With HSE06@PBE, we obtain for a (11-20)-oriented surface of GeSeSnTe in R3m, no. 160 (film 8.4 angstroms in thickness) a calculated lowest direct band-gap energy E_dir of 1.098 eV.

With rev-vdW-DF2, we obtain for the (100) surface of BaCu2S2 in I4/mmm (3.9 Å film) (remark: doubtful: the gap is so narrow that the bands may be crossed or inverted) a calculated lowest direct band-gap energy E_dir of 0.021 eV. In experiments on bulk BaCu2S2 (α, Pnma), the band gap is 2.3 eV.

Calculations on matlockite-type SrFBr in P4/nmm with DFT-PBEsol yield a calculated lowest direct band-gap energy E_dir of 5.048 eV.

With HSE06@PBE, we obtain for ordered Si0.5Ge0.5 in P63/mmc, no. 194 a calculated lowest direct band-gap energy E_dir of 1.294 eV.

With HSE06@PBE, we obtain for a (110)-oriented surface of pyrite-type zinc diselenide (film 8.8 angstroms in thickness) a calculated lowest direct band-gap energy E_dir of 1.842 eV.

With DFT-HSE06, we obtain for a 2D sheet of Sb2Se2Te in R3m, no. 160 (1L nanosheet) a calculated lowest direct band-gap energy E_dir of 1.312 eV.

Calculations on a (100)-oriented surface of Pb3STe2 in I4/mmm, no. 139 (film 4.5 angstroms in thickness) with r²SCANh yield a calculated lowest direct band-gap energy E_dir of 1.838 eV.

With WC, we obtain for a sheet of In2SeS in R3m (3 layers) a calculated lowest direct band-gap energy E_dir of 0.876 eV.

With HSE06@PBE, we obtain for a (110)-oriented surface of orthorhombic tridymite (silica) in C2221, no. 20 (film 13.2 angstroms in thickness) a calculated lowest direct band-gap energy E_dir of 3.543 eV. Experiment gives bulk SiO2 (P42/mnm) an optical gap of 8.75 eV (single crystal, 290 K, optical absorption threshold).

With DFT-PBE, we obtain for a (11-20)-oriented surface of ordered Ga0.5Al0.5As in P3m1, no. 156 (film 6.1 angstroms in thickness) a calculated lowest direct band-gap energy E_dir of 0.971 eV.

Calculations on F2HNa3 in C2/m, no. 12 with HSE06@PBE yield a calculated lowest direct band-gap energy E_dir of 5.386 eV.

Calculations on a 2D sheet of ordered In0.75Ga0.25S in Cm, no. 8 (1L nanosheet) with SCAN yield a calculated lowest direct band-gap energy E_dir of 2.311 eV.